Calculated properties

* 4H-SiC, started as P63mc: PBEsol+D3(BJ) K0 225 GPa [measured: bulk modulus 220 GPa (4H, 300 K, adiabatic, from measured elastic constants)]
* Lu2SiO5 (P21/c), -0.75% biaxial strain in the (001) plane: GGA-PBE electron effective mass m* 0.48 m0
* Ga2PAs (Pmn21), +2% biaxial strain in the (001) plane: GGA-PBEsol calculated lowest direct band-gap energy E_dir 0.795 eV [measured: GaP0.5As0.5 (alloy, F-43m): smallest direct gap 2.04 eV (polycrystal, 1e+17 carriers per cm³, 300 K, electroreflectance)]
* NiAs-type MoN: r²SCAN mean density of states in a window of roughly ±0.2 eV centred on EF 0.443 states/eV per atom, average vF 7.304 10⁵ m/s
* ZrBeSi (P63/mmc), +0.75% biaxial strain in the (10-10) plane: r²SCAN minimum optical phonon frequency ω_min at the Γ point (imaginary modes negative) 176.9 cm⁻¹
* rubidium yttrium cadmium nitride RbYCdN₂ (P4̄m2): PET-MAD-S 1.6 (machine-learned potential) (remark: without LO-TO splitting) highest phonon wavenumber at q = 0 (without LO–TO splitting) 409 cm⁻¹
* scandium cobalt silicide ScCo₄Si (P6̄m2), +1.2% biaxial strain in the (0001) plane: GGA-PBEsol mean density of states in a window of roughly ±0.2 eV centred on EF 1.180 states/eV per atom, spin polarization near the Fermi level -61.65 %, maximum atom-resolved spin moment 1.434 μB
* potassium sodium copper antimonide KNa₄CuSb₂ (R3̄m): GGA-PBEsol mean atomic volume 27.7 Å³ per atom
* MgZnS2 (P4/mmm): r²SCAN calculated band gap 0.19 eV
* iron selenide Fe₃Se₄ (C2/m), no spin: GGA-PBEsol ⟨dNN⟩ 2.346 Å
* Si5GeN8 (Cc), +2.25% shear strain between [001] and [010]: GGA-PBEsol electron effective mass m* 0.51 m0
* W2Mo2SeS7 (Cm): PET-OMat-S+D3(BJ) (machine-learned potential) K0 59 GPa
* magnesium zinc oxide MgZn₂O₃ (Cmc2₁), +1.6% uniaxial strain along [010], other dimensions held: rigid-ion Morse (force field) strain energy Es 1.840 meV/atom, σ_uniaxial (tensile > 0) 3.112 GPa
* AsSb3Se2Te4 (Pm): GGA-PBE (remark: doubtful: it includes the strain energy of another functional's geometry) E_form -0.09 eV/atom
* Ga4TeSe2S (Cm), -1.2% biaxial strain in the (001) plane: rev-vdW-DF2 electron effective mass m* 0.17 m0
* half-Heusler CoNbSb, +0.8% biaxial strain in the (001) plane: GGA-PBEsol average vF 2.052 10⁵ m/s, strain energy Es 2.016 meV/atom, average in-plane stress (tensile positive) 2.451 GPa
* quartz-type GeO₂: WC calculated band gap 3.41 eV [measured: band gap 6.6 eV (hexagonal, quartz type)]
* hafnium sulfide Hf₂S (P6₃/mmc), -2.4% biaxial strain in the (0001) plane: GGA-PBE (0001) out-of-plane strain 1.705 %
* ZnPbSiSe₄ (I4̄): PET-MAD-S 1.6+D3(BJ) (machine-learned potential) minimum optical phonon frequency ω_min at the Γ point (imaginary modes negative) 40.92 cm⁻¹
* Ta-W-Cu compound TaWCu₆ (P4/mmm): GGA-PBEsol mean atomic volume 13.1 Å³ per atom
* Si: GGA-PBE Poisson's ratio (Voigt–Reuss–Hill average) 0.216, empirically predicted hardness HV 9.379 GPa, speed of sound (longitudinal, polycrystalline) 8.685 km s⁻¹, speed of sound (shear waves, polycrystal) 5.228 km s⁻¹, ΘD (elastic) 628.7 K [measured: Poisson's ratio 0.22 (polycrystal, polysilicon), Knoop hardness 1150 kgf/mm² (cubic, 298 K), longitudinal speed of sound 9 km/s (cubic), transverse speed of sound 5.39 km/s (single crystal), Debye temperature 630 K (approximate, rounded value)]
* titanium tungsten molybdenum carbide TiWMoC₂ (R3m): PET-OMat-S (machine-learned potential) E_form -0.28 eV/atom
* ReMo₃S₅Se₃ (Pm): GFN1-xTB (tight binding) (remark: doubtful: it relaxed to a cell whose proportions differ from the given one's by over 8%) mean density of states in a window of roughly ±0.4 eV centred on EF 0.290 states/eV per atom, arithmetic mean of the Voigt and Reuss shear moduli 18.36 GPa, VRH-averaged elastic modulus E 48.47 GPa, Poisson's ratio (Voigt–Reuss–Hill average) 0.320
* barium zinc molybdenum oxide Ba₂ZnMoO₆ (Fm3̄m), at 4 GPa: GGA-PBE (remark: without LO-TO splitting) highest phonon wavenumber at q = 0 (without LO–TO splitting) 762 cm⁻¹ [measured: Ba2ZnMoO6 (Fm-3m) at ambient pressure: highest zone-centre phonon 785 cm⁻¹ (powder, Raman)]